Simulation summary

Mg₃N₂ [P6₃/mmc], -1.5% (0001) biaxial strain by GGA-PBEsol (remark: without LO-TO splitting) -> highest zone-center phonon frequency 670 cm⁻¹
ordered Pd₃In₁.₅Ga₀.₅Hf [Cmmm] by SevenNet-l3i5 (machine-learned potential) (remark: without LO-TO splitting) -> highest zone-center phonon frequency 179 cm⁻¹
RuTa₅ [Cmmm], uniaxial strain ∥ [100]: +1.5% by r²SCAN (remark: without LO-TO splitting) -> highest zone-center phonon frequency 199 cm⁻¹
Sn₂Au₂Ba [I4/mmm], +4.5% [110]/[001] shear strain by MACE-MPA-0 (machine-learned potential) (remark: without LO-TO splitting) -> highest zone-center phonon frequency 118 cm⁻¹
CaPb₂SbBr₂Cl [P4/mmm] by HSE (remark: without LO-TO splitting) -> highest zone-center phonon frequency 194 cm⁻¹
B20 NiSi [P2₁3], -1% (001) biaxial strain by HSE (remark: without LO-TO splitting) -> highest zone-center phonon frequency 387 cm⁻¹ [expt.: NiSi (Pnma): highest zone-centre phonon = 398 cm⁻¹ (film, Raman scattering at room temperature)]
Zn₄YMg₂ [I4/mmm] by PET-OMAD-S (machine-learned potential) (remark: without LO-TO splitting) -> highest zone-center phonon frequency 394 cm⁻¹
TiB₃N₄ [Pm] by r²SCAN (remark: without LO-TO splitting) -> highest zone-center phonon frequency 1234 cm⁻¹
PtN₂ [Pa-3] by r²SCAN+D3(BJ)-ATM (remark: without LO-TO splitting) -> highest zone-center phonon frequency 909 cm⁻¹ [expt.: highest zone-centre phonon = 892 cm⁻¹ (Raman)]
CuAuCdSiTe4 [I-4] by GGA-PBEsol (remark: without LO-TO splitting) -> highest zone-center phonon frequency 337 cm⁻¹
Ir₂VTaO₈ [Immm], +0.5% (001) biaxial strain by PET-OMat-S (machine-learned potential) (remark: without LO-TO splitting) -> highest zone-center phonon frequency 789 cm⁻¹
CdBi2SiN4 [I-42m], at 10 GPa by PET-MAD-S 1.6 (machine-learned potential) (remark: without LO-TO splitting) -> highest zone-center phonon frequency 802 cm⁻¹